Computed values

According to r2SCAN, ScHCl [R-3m, #166] has a spectral width of the hyperbolic region of 0.18 eV, a chroma C* of 16, a L* of 63, a CIELAB red–green component of 9, a colour coordinate b* of -13 and a solar absorptance of a flat surface of 67 %.
According to r²SCAN, averaged at 300 K, AgFeSe2 [P-4m2] has a mean hole effective mass m_h* of 1.03 m_0.
At the r²SCAN+rVV10 level, CsZnPSe4 [I222] shows a cell volume per atom of 33 Å³/atom.
At the r2SCAN level, HgGaSe [P3m1] shows a magnetic moment per atom of 0.0 μB per atom.
According to r2SCAN, Mo3Zn2O8 [R3m, #160] has an enthalpy of formation of -1.9 eV/atom.
According to r²SCAN+rVV10, CuYSb2 [P4/nmm, #129] has an enthalpy of formation of -0.7 eV/atom.
According to r2SCAN, Ag3LiO2 [Ibam, #72] has a r2SCAN-calculated ε_inf of 6.87.
At the r²SCAN, for the best-conducting or the mean polarisation level, NbBiS2 [P-6m2, #187] shows a lowest plasmon energy (best-conducting or mean polarization) of 19.88 eV.
At the HSE06 level, TiTl2F6 [P-3m1, #164] shows a calculated VBM–CBM gap of 5.1 eV.
According to r2SCAN, cubic perovskite CuLaO3 has a cell volume per atom of 11 Å³/atom. In experiments on CuLaO3 (P4/mmm), the volume is 11.59 Å³/atom (diffraction).
At the r²SCAN+D4 level, LaAsS [Pnma] shows an enthalpy of formation of -1.9 eV/atom.
At the r²SCAN+rVV10 level, rhombohedral Cr2Se3 shows a D_calc of 5.63 g cm⁻³, an energy above the lowest-energy combination of other phases of -24 meV atom⁻¹, an E_coh of 3.95 eV/atom and a density of states at the Fermi level of 0.03 per eV per atom. Experiment gives Cr2Se3 (M (monoclinic, I2/m), C2/m) a density of 5.84 g/cm³ (X-ray density). Experiment gives Cr2Se3 (phase not stated) a cohesive energy of 3.47 eV per atom (heats of formation).
According to strained cells' levels (r²SCAN, without spin-orbit coupling), PtGeTe [Pca2_1, #29] (temperature: 600, bands: hse06, carriers: holes, doping: 19) has a hole deformation potential of 2.2 eV.
According to r²SCAN, from the optical spectrum, Ga3HfN4 [P3m1] has an intraband plasma frequency of 3.32 eV.
At the r²SCAN+rVV10 level, CsCdIBr2 [P4/mmm] shows an effective hole mass m_h* along the direction of largest mass of 1.99 m_0, an energy separation between the highest and second-highest valence bands at the VBM k-point of 0.03 eV, a minimum energy separation to the next conduction band for states near the CBM of 4.21 eV, a minimum VB1–VB2 splitting over states near the VBM of 0.00 eV, an energy separation between the CBM and the opposite-spin conduction band edge of 0.00 eV and a splitting between the spin-up and spin-down valence band maxima of 0.00 eV.
At the r2SCAN level, Pd3H2 [P-3m1, #164] shows an enthalpy of formation of -0.1 eV/atom.
At the r²SCAN+rVV10 level, NbWO2F6 [Cm] shows a cell volume per atom of 15 Å³/atom.
At the r2SCAN level, CsHfF5 [Cm] shows a D_calc of 5.77 g cm⁻³ and an energy above the lowest-energy combination of other phases of 53 meV atom⁻¹.
According to r²SCAN+rVV10, chalcopyrite InAgSe2 [I-42d, #122] has a magnetic moment per atom of 0.0 μB per atom.
According to a calculation of effective masses (r²SCAN on HSE06's structure, without spin-orbit coupling), KCuO [Cmcm] has an effective hole mass m_h* along the direction of smallest mass of 0.34 m_0, an energy separation between the highest and second-highest valence bands at the VBM k-point of 0.30 eV, a minimum energy separation to the next conduction band for states near the CBM of 0.53 eV and a minimum VB1–VB2 splitting over states near the VBM of 0.21 eV.
At the r2SCAN level, LaNiSb2 [P4/nmm] shows a D_calc of 7.43 g cm⁻³, an energy above the lowest-energy combination of other phases of 43 meV atom⁻¹, an E_coh of 4.27 eV/atom and a density of states at the Fermi level of 0.66 per eV per atom.
At the r²SCAN+rVV10 level, NiAsP [Cc, #9] shows an enthalpy of formation of -0.3 eV/atom.
At the r²SCAN+rVV10 level, Mg7Si3O13 [P-43n] shows a lowest zone-center optical phonon frequency of 97 cm^-1 and a top of the phonon spectrum at Γ with the LO–TO correction applied of 1020 cm^-1.
According to r2SCAN, DyPrO2Te [P4/nmm, #129] has a cell volume per atom of 20 Å³/atom.
According to an optimally tuned hybrid with spin-orbit coupling, AgKI2 [Cmc2_1, #36] has a calculated VBM–CBM gap of 4.5 eV.
According to Boltzmann equation in PET-MAD, on a structure that the potential relaxed and DFT didn't, geikielite (TiMgO3) [R-3, #148] (temperature: 600) has an average κ_L at 600 K (MLIP, BTE) of 6.13 W/m-K, a largest principal value of the lattice thermal conductivity tensor at 600 K (machine learning interatomic potential, phonon BTE) of 6.34 W/m-K, a κ_L along the lowest-κ direction at 600 K (MLIP, BTE) of 5.71 W/m-K, a max-to-min anisotropy ratio of the phonon thermal conductivity at 600 K from BTE calculations with a machine-learned force field of 1.11, a MLIP-BTE average κ_lat at 600 K with no isotope scattering of 6.16 W/m-K and a mean ratio of phonon linewidth to phonon frequency at 600 K from the Boltzmann equation with MLIP force constants of 4.1 %.
According to r²SCAN+U, MnF4 [I-42d] has a Debye average elastic wave velocity (v_m) of 1.33 km/s, a max. P-wave velocity V_P over all directions of 2.59 km/s, a lowest elastic wave velocity along any direction of 1.14 km/s, a Z_ac (polycrystalline) of 3.5 MRayl and a Cahill's glass limit of the phonon thermal conductivity at 300 K of 0.30 W/m-K.
According to DD-r²SCANH with spin-orbit coupling, InSiTe3 [R-3] has a difference between the lowest direct and fundamental band gaps (E_dir − E_g) in DD-r2SCANH of 0.03 eV.
According to PBEsol, Reuss's bound at 300 K, TaSb [P-6m2, #187] has a PBEsol-calculated K_Reuss at 300 K of 132 GPa.
At the r2SCAN level, Al16Cu7 [Fm-3m, #225] shows a D_calc of 3.91 g cm⁻³, an E_coh of 3.83 eV/atom and a density of states at the Fermi level of 0.271 per eV per atom.
At the r2SCAN level, ordered Mg0.5Zn0.5As2 [F222, #22] shows a r2SCAN-calculated ε_inf of 11.10.
According to r²SCAN+rVV10, In2MgTe4 [I-4, #82] has a D_calc of 5.15 g cm⁻³, an energy above the lowest-energy combination of other phases of -11 meV atom⁻¹ and an E_coh of 3.05 eV/atom. In the lab, In2MgTe4 (β-Cu2HgI4 type, I-42m) shows a density of 5.39 g/cm³.